orthorhombic NaV$_2$O$_5$ (space group Pmmn, #59); DFT-PBEsol (remark: doubtful: the gap is so narrow that the bands may be crossed or inverted); computed band gap: 0.08 eV [experiment: optical gap = 0.9 eV (single crystal, 300 K, ellipsometry)]
orthorhombic Ba$_2$BiTaO$_6$ (space group Amm2, #38), lattice parameters set to Pb$_2$BiTaO$_6$ values; DFT (LDA) (remark: doubtful); hole mass (harmonic mean over directions): 0.273 m_e
Au (space group Fm-3m); DFT-PBE; volume: 17.9 Å³ per atom [experiment: volume = 16.96 Å³/atom (diffraction)]
hexagonal SbTaAs$_2$F$_2$ (space group P$\bar{6}$m2, #187); PBE+D3(BJ); density: 7.726 g/cm³; mean distance to the nearest neighbour: 2.588 Å; lattice constant a: 3.069 Å; lattice constant c: 12.93 Å; mean distance from the Ta site to its 12 nearest neighbours: 2.902 Å
monoclinic Cd$_6$Se$_5$Te (space group Cm, #8), biaxial ε$_∥$ = -0.8%, (100) plane; DFT (LDA); energy relative to the unstrained cell: 0.948 meV/atom; mean in-plane stress, positive in tension: -0.584 GPa
SrCuFeO3 (space group P2/m); DFT-PBE; net moment: 0.50 μB per atom
rhombohedral AgScS$_2$ (space group R3m, #160); DFT-PBE; energy of formation: -1.22 eV per atom
trigonal RhCo$_4$Ni (space group P3m1, #156), ε_[1$\bar{1}$00] = +1.5%, uniaxial; BLYP; computed band gap: 0.00 eV